DFT results

With linear response in r2SCAN, we obtain for monoclinic Lu₃CO₂ (C2/c) a total EPC strength of 0.34.
With linear response in r2SCAN, we obtain for monoclinic La₃RhSe₂ (C2/m) (spin-orbit: if heavy) a total EPC strength of 0.44.
Calculations on trigonal ZrNb₂C₃ (P3̄m1) (spin-orbit: if heavy) with linear response in r2SCAN yield a total EPC strength of 0.71.
With linear response in r2SCAN, we obtain for monoclinic Ti₂V₃C₅ (C2/m) a total EPC strength of 0.78.
Calculations on trigonal Ba₆Pd₂Ag (P3̄1m) with linear response in PBEsol yield a total EPC strength of 0.20.
Calculations on rhombohedral CaTiAs₂ (R3̄m) with linear response in r2SCAN yield a total EPC strength of 0.23.
Calculations on orthorhombic Hf₄GaC₂ (Cmcm) with linear response in r2SCAN yield a total EPC strength of 0.39.
With linear response in r2SCAN, we obtain for tetragonal Sr₂Cu₆P₅ (I4/mmm) a total EPC strength of 0.39.
With linear response in r2SCAN, we obtain for La2Ni5B4 (C2/m) a total EPC strength of 0.38.
Calculations on LuZnSn (P63/mmc) with linear response in r2SCAN yield a total EPC strength of 0.134.
With linear response in r2SCAN, we obtain for tetragonal K₂Mg₅In₃ (I4/mmm) a total EPC strength of 0.28.
Calculations on HoPtGe (Pnma) with linear response in PBEsol yield a total EPC strength of 0.48.
With linear response in PBEsol, we obtain for orthorhombic V₃GaC (Cmcm) a total EPC strength of 0.42.
With linear response in r2SCAN, we obtain for orthorhombic YZr₃N₄ (Cmmm) (spin-orbit: if heavy) a total EPC strength of 0.66.
Calculations on orthorhombic Zr₂Zn₂In (Cmmm) with linear response in r2SCAN yield a total EPC strength of 0.35.
Calculations on rock-salt yttrium monoselenide with linear response in PBEsol yield a total EPC strength of 0.73.
With linear response in r2SCAN, we obtain for L12 MgAg₃ a total EPC strength of 0.20.
Calculations on hexagonal NiPdGe (P6̄2m) (spin-orbit: if heavy) with linear response in r2SCAN yield a total EPC strength of 0.24.
With linear response in r2SCAN, we obtain for Mg7In5 (C2/m) a total EPC strength of 0.558.
Calculations on orthorhombic YCoSi₂ (Cmcm) with linear response in r2SCAN yield a total EPC strength of 0.48.
Calculations on hexagonal Pt₂SnBi (P6̄m2) with linear response in r2SCAN yield a total EPC strength of 0.45.
Calculations on Y5SeS4 (I4/m) with linear response in r2SCAN yield a total EPC strength of 0.73.
With linear response in r2SCAN, we obtain for AlB2-type niobium diboride (P6/mmm) a total EPC strength of 0.81. When NbB2 (P6/mmm) is measured, the electron–phonon coupling constant is 0.36 (polycrystal, by McMillan's formula, McMillan formula from calorimetric Tc and Debye temperature).
With linear response in PBEsol, we obtain for orthorhombic Nb₆GaC₄ (Cmcm) a total EPC strength of 0.47.
Calculations on orthorhombic Hf₃GeN (Cmcm) with linear response in r2SCAN yield a total EPC strength of 0.41.
Calculations on monoclinic Ni₃Sn₄ (C2/m) with linear response in r2SCAN yield a total EPC strength of 0.263.
With linear response in r2SCAN, we obtain for monoclinic CaCu₄P₂ (P2₁/c) (spin-orbit: if heavy) a total EPC strength of 0.35.
With linear response in r2SCAN, we obtain for Y4ThAs5 (I4/m) a total EPC strength of 0.16.
Calculations on LaRuSi3 (I4mm) with linear response in r2SCAN yield a total EPC strength of 0.47.
Calculations on tetragonal Ti₂Al₃ (P4/m) with linear response in r2SCAN yield a total EPC strength of 0.28.
Calculations on KCuSn2 (Cmcm) with linear response in r2SCAN yield a total EPC strength of 0.38.
With linear response in r2SCAN, we obtain for rhombohedral dicalcium nitride (R3̄m) a total EPC strength of 0.10.